DFT results

trigonal Sc2InN3 (P-3m1) by HSE06 -> calculated minimum direct band gap 3.349 eV
orthorhombic RuGa2 (Fddd) by WC (remark: doubtful: the gap is so narrow that the bands may be crossed or inverted) -> calculated minimum direct band gap 0.926 eV
monoclinic K2NaInI4 (P2/m), +1.5% uniaxial strain along [010] by mBEEF -> calculated minimum direct band gap 3.515 eV
cubic ordered Na0.5K0.5In0.5Ga0.5F3 (F-43m), +3% shear strain between [001] and [110] by MS0 -> calculated minimum direct band gap 4.478 eV
rhombohedral ordered Cs1.5Li1.5P (R-3m) by LDA -> calculated minimum direct band gap 1.613 eV
rhombohedral ordered K0.5Na0.5BaBr3 (R3) by HISS -> calculated minimum direct band gap 6.194 eV
monoclinic LaScIn2N4 (C2/m), on the lattice of YScIn2N4 by HSE06 -> calculated minimum direct band gap 2.796 eV
rhombohedral cesium nitrate (R3m) by HSE12s -> calculated minimum direct band gap 5.779 eV
r-boron nitride, at 1.5 GPa by HSE06 -> calculated minimum direct band gap 6.137 eV; vs experiment: BN (hexagonal layered, P63/mmc): smallest direct gap 6.36 eV (film, 300 K, photocurrent excitation spectroscopy)
orthorhombic Sc2S2Te (Immm), +4.5% biaxial strain in the (100) plane by mBJ -> calculated minimum direct band gap 1.556 eV
wurtzite cadmium selenide (P6_3mc), -1% biaxial strain in the (10-10) plane by r²SCAN0 -> calculated minimum direct band gap 2.491 eV; vs experiment: unstrained CdSe (P63mc): band gap 1.82 eV (8 K, wavelength-modulated reflectivity)
trigonal Hf2SnPtS8 (P3m1) by LDA -> calculated minimum direct band gap 1.319 eV